formula, space group, system, functional, remark, highest-frequency Γ mode without LO–TO splitting [cm⁻¹], observed
BrCsF₂, R3̄m, -, SevenNet-l3i5 (machine-learned potential), doubtful: it relaxed to a cell whose proportions differ from the given one's by over 8%; without LO-TO splitting, 375, -
As₂Au₄Mg, P4₂/mnm, -, MACE-MPA-0 (machine-learned potential), without LO-TO splitting, 263, -
AlGe₄Ni₃Y₂, P4̄m2, -, DFT-PBEsol, without LO-TO splitting, 341, -
Al₈Cu₂Ni₃Rh₃, P4/mmm, -, PET-OMat-S (machine-learned potential), without LO-TO splitting, 353, -
B2 CuTi, -, -, PET-OMat-S (machine-learned potential), without LO-TO splitting, 205, -
Pb₃S₅Zn₂, I4̄m2, -, MACE-MPA-0 (machine-learned potential), without LO-TO splitting, 249, -
CoCu, R3̄m, -, MEAM (force field), without LO-TO splitting, 231, -
Cu₄PdPtZn₆, I4/mmm, -, PET-OMat-S (machine-learned potential), without LO-TO splitting, 210, -
AlCFe₂Pt, P4/mmm, -, DFT (r2SCAN), doubtful; without LO-TO splitting, 648, -
As₂Ba₃P, P6̄2m, -, DFT-PBEsol, without LO-TO splitting, 416, -
AgCd, Pm3̄m, +2.25% (001) biaxial strain, DFT-PBEsol, without LO-TO splitting, 142, -
CeCuPb, P63/mmc, -, SevenNet-0 (machine-learned potential), without LO-TO splitting, 152, -
AuPb, P6₃/mmc, -, optB88-vdW, without LO-TO splitting, 126, -
Pd₂Sc, Fd3̄m, -, DFT-PBEsol, without LO-TO splitting, 315, -
Ge₄Pb₆S₅Se₄Te, Pm, -, PET-MAD-S 1.6 (machine-learned potential), without LO-TO splitting, 258, -
Nb₂NiTa₈, C2/m, -, PET-OMat-S (machine-learned potential), without LO-TO splitting, 208, -
La₃RhSe₂, I4/mmm, -, hybrid DFT (HSE06), without LO-TO splitting, 164, -
Cd3GeO4, P1, -, SevenNet-0 (machine-learned potential), without LO-TO splitting, 670, -
Li5PO, P4/mmm, -, MACE-MPA-0 (machine-learned potential), without LO-TO splitting, 543, -
wurtzite InN, P6₃mc, +1.5% (0001) biaxial strain, DFT (r2SCAN), without LO-TO splitting, 559, "InN (F-43m): highest zone-centre phonon 457 cm⁻¹ (film, Raman scattering)"
AlGaRh₂Zr₂, P6̄m2, -, DFT-PBEsol, without LO-TO splitting, 324, -
Ge₆Mg, Cmcm, -, PET-OMat-S (machine-learned potential), without LO-TO splitting, 261, -
OTi₂Zn, Cmcm, -, SevenNet-l3i5 (machine-learned potential), without LO-TO splitting, 350, -
In₃Ir₄Ti, I4/mmm, -, MACE-MPA-0 (machine-learned potential), without LO-TO splitting, 226, -
Cd₂HfN₄Zr, P2/m, -, DFT (r2SCAN), without LO-TO splitting, 626, -
Ca2MgRh2, Immm, -, hybrid DFT (HSE06), without LO-TO splitting, 301, -
Au₂FeGeSe₄, Pmn2₁, -, PET-OMat-S (machine-learned potential), not the ground state; doubtful: it relaxed to a cell whose proportions differ from the given one's by over 8%; without LO-TO splitting, 240, -
Se₅Te₂Zn₇, R3m, -, MACE-MPA-0 (machine-learned potential), without LO-TO splitting, 220, -
LiNOSn, Pmmn, -, PET-OMAD-S (machine-learned potential), without LO-TO splitting, 685, -
Mg₄S₃Se₃Sn₂, Cm, -, DFT-PBEsol, without LO-TO splitting, 293, -
NbS₂, -, "atomically thin sheet, uniaxial strain εyy = +2%, y in-plane and ⊥ shortest lattice vector", PET-OMat-S (machine-learned potential), without LO-TO splitting, 373, -
C₇H₁₂Cl₆N₆O₆, C2, -, HSE06+D3(BJ), without LO-TO splitting, 3837, -